Formula & Symmetry & Case & Method & Remark & Result & experiment \\
\hline
ZnSO4·7H2O & P212121 & - & MS2 & - & formation energy per atom -1.1 eV atom⁻¹ & formation enthalpy -3077 kJ/mol for ZnSO4(H2O)7 (orthorhombic) \\
Cr2GaC & P63/mmc & - & rVV10 & - & formation energy per atom -0.1 eV atom⁻¹ & - \\
SbSeI & Pnma & - & DFT (r2SCAN) & the highest of several in any direction & wavenumber of the LO mode at the zone centre 225 cm^-1 & - \\
cubic GaV$_{4}$S$_{8}$ & - & - & LAK & - & calculated band gap E$_{g}$ 0.0 eV & band gap 0.26 eV (cubic lacunar spinel, single crystal, 300 K, infrared reflectivity) \\
Nb$_{4}$AlC$_{3}$ MAX phase & - & - & DFT (r2SCAN) & - & formation energy per atom -0.7 eV atom⁻¹ & - \\
In1 P1 S4 & I-4, no. 82 & r²SCAN-relaxed geometry & DD-RSH-CAM with spin-orbit coupling & - & calculated direct gap E$_{g}$^dir 4.36 eV & band gap 3.44 eV \\
Na5Al3F14 & P4/mnc & - & MS2 & - & calculated band gap E$_{g}$ 7.2 eV & - \\
aluminum arsenide (AlAs) & - & - & DFT (r2SCAN) & - & formation energy per atom -0.6 eV atom⁻¹ & formation enthalpy -116.3 kJ/mol (298.15 K) \\
rock-salt TiN & Fm-3m & - & SCAN & - & isotropic shear modulus 204 GPa; aggregate Young's modulus 499 GPa; isotropic Poisson's ratio 0.224; elastic constant C$_{11}$ 634 GPa; elastic constant C$_{12}$ 136 GPa; elastic constant C$_{13}$ 136 GPa & shear modulus 210 GPa (polycrystal, 298 K), Young's modulus 340 GPa, Poisson's ratio 0.22, C11 625 GPa (cubic), C12 165 GPa (cubic) \\
alunite (KAl$_{3}$(SO$_{4}$)$_{2}$(OH)$_{6}$) & - & - & r2SCANh & - & bulk modulus B 65 GPa & - \\
silver (Ag) & - & - & r2SCAN+rVV10 & - & v$_{L}$ 3.84 km/s; shear-wave speed 1.75 km/s; characteristic Debye temperature Θ 225 K & longitudinal speed of sound 3650 m/s, or 3.65 km/s (298 K), transverse speed of sound 1610 m/s, or 1.61 km/s (298 K), Debye temperature 216 K (from elastic constants, from sound velocities) \\
mullite-type Bi$_{2}$Fe$_{4}$O$_{9}$ & - & - & r2SCAN+U & - & a 8.036 Å; length of lattice vector b 8.462 Å; c lattice constant 6.036 Å & a = 7.94, b = 8.44, c = 6.01 Å (diffraction, on the paper's own axes) \\
natalyite (NaVSi$_{2}$O$_{6}$) & - & - & rev-vdW-DF2 & - & average volume per atom 11 Å³ per atom & volume 10.67 Å³/atom (296 K, diffraction) \\
gadolinium aluminate perovskite & - & - & DFT-LDA & - & elastic constant C$_{33}$ 396 GPa; elastic constant C$_{44}$ 143 GPa; elastic constant C$_{66}$ 157 GPa & - \\
rhombohedral arsenic & - & - & rev-vdW-DF2 & - & isotropic shear modulus 31.2 GPa; aggregate Young's modulus 76.4 GPa; isotropic Poisson's ratio 0.225; elastic constant C$_{11}$ 130 GPa; elastic constant C$_{12}$ 41.8 GPa; elastic constant C$_{13}$ 28.7 GPa & Young's modulus 39 GPa, C11 130.2 GPa (single crystal, ultrasonic pulse echo), C12 30.3 GPa (single crystal, ultrasonic pulse echo), C13 62.3 GPa (295 K, quoted from Pace et al.) \\
hcp gadolinium & P6$_{3}$/mmc, no. 194 & - & HSE06+D3 & - & isotropic shear modulus 30.8 GPa; aggregate Young's modulus 73.9 GPa; isotropic Poisson's ratio 0.201; elastic constant C$_{11}$ 86.9 GPa; elastic constant C$_{12}$ 26.1 GPa; elastic constant C$_{13}$ 14.9 GPa & shear modulus 22.36 GPa (hcp), Young's modulus 56.3 GPa, Poisson's ratio 0.259 (α, 298 K), C11 66.7 GPa (α, hcp, single crystal, 298 K, adiabatic), C12 25.59 GPa (quoted from Palmer), C13 21.3 GPa (α, hcp, single crystal, 298 K, adiabatic) \\
rock-salt ZrC & Fm-3m & - & PBE0 & - & average volume per atom 13 Å³ per atom & volume 12.98 Å³/atom (298 K, diffraction) \\
body-centered orthorhombic beryllium hydride & - & - & DFT (PBEsol) & - & elastic constant C$_{33}$ 93.7 GPa; elastic constant C$_{44}$ 32.3 GPa; elastic constant C$_{66}$ 25.8 GPa & - \\
nickel carbonate (NiCO$_{3}$) & R-3c, no. 167 & - & revTPSS & - & formation energy per atom -1.1 eV atom⁻¹ & formation enthalpy -664 kJ/mol (298 K) \\
PbTaSe2 & P-6m2 & - & DFT-LDA & - & net magnetic moment μ 0.0 μB per atom & - \\
tantalum nickel sulfide (Ta$_{2}$NiS$_{5}$) & Cmcm, no. 63 & - & RPBE & it relaxed far from the starting structure & average volume per atom 26 Å³ per atom & - \\
defect chalcopyrite zinc gallium selenide & - & - & DFT-LDA & - & average volume per atom 23 Å³ per atom & - \\
tetragonal potassium hydrogen difluoride & - & - & SCAN & - & a 5.580 Å; c lattice constant 6.681 Å & a = 5.681, c = 6.824 Å (tetragonal) \\
L12 Zr$_{3}$Al & - & - & DFT (PBE) & - & formation energy per atom -0.3 eV atom⁻¹ & - \\
L12 Cu$_{3}$Au & Pm-3m, no. 221 & - & RPBE & - & formation energy per atom 0.0 eV atom⁻¹ & formation enthalpy -29 kJ/mol (320 K) \\
zincospiroffite (Zn$_{2}$Te$_{3}$O$_{8}$) & - & - & RPBE & it relaxed far from the starting structure & a 14.840 Å; length of lattice vector b 5.188 Å; c lattice constant 13.360 Å; angle β between lattice vectors a and c 100.73 deg & a = 12.673 Å (powder X-ray diffraction, on the paper's own axes) \\
Ti2Ag & I4/mmm & - & DFT (r2SCAN) & - & formation energy per atom 0.0 eV atom⁻¹ & formation enthalpy -6.901 kJ/mol (powder, direct synthesis calorimetry) \\
A15 V3Si & Pm-3n & - & LAK & - & elastic constant C$_{33}$ 327 GPa; elastic constant C$_{44}$ 82.1 GPa; elastic constant C$_{66}$ 82.1 GPa & C44 77.1 GPa (A15, single crystal, 77 K) \\
B2 YCu & - & - & PBE+D3 & - & a 3.428 Å & a = 3.477 Å (300 K) \\
Eu1 Ge1 K2 Se5 & P2$_{1}$/c, no. 14 & - & r2SCAN+rVV10 & - & average volume per atom 28 Å³ per atom & volume 29.22 Å³/atom (167 K, diffraction) \\
CrCl3 & C2/m & - & revTPSS & - & spin moment of chromium 2.66 μ_B & CrCl3 (R-3): ordered moment 2.86 μB (for Cr, at 5.5 K, by neutron diffraction, on a single crystal) \\
bixbyite dysprosia & - & - & PBE+D3 & - & average volume per atom 15 Å³ per atom & volume 15.01 Å³/atom (diffraction) \\